{"compound": "tetragonal Pt₂CuAl", "space_group": "P4/mmm", "method": "PBEsol", "volume [A^3/atom]": 13.6}
{"compound": "orthorhombic Mg₂Ru₃In", "space_group": "Cmmm", "method": "PBEsol", "volume [A^3/atom]": 15.3}
{"compound": "C15 NbCo₂", "system": "(001) biaxial strain, ε = +1%", "experiment": "unstrained NbCo2 (Fd-3m): volume 12.95 Å³/atom (diffraction)", "method": "MACE-MPA-0 (machine-learned potential)", "volume [A^3/atom]": 12.9}
{"compound": "Y3ScAg4", "space_group": "Im-3m", "method": "PET-OMAD-S (machine-learned potential)", "volume [A^3/atom]": 22.1}
{"compound": "tetragonal Au₂HgGeTe₄", "space_group": "I4̄2m", "system": "uniaxial strain ∥ [100]: +1%", "method": "PBEsol", "volume [A^3/atom]": 31.0}
{"compound": "YRh2PtB", "space_group": "P4/mmm", "method": "r²SCAN-L", "volume [A^3/atom]": 15.2}
{"compound": "BeSeO4", "space_group": "I-4", "method": "MACE-MPA-0 (machine-learned potential)", "volume [A^3/atom]": 13.6}
{"compound": "V4SiC2P", "space_group": "P-6m2", "method": "r²SCAN+D3(BJ)-ATM", "volume [A^3/atom]": 11.0}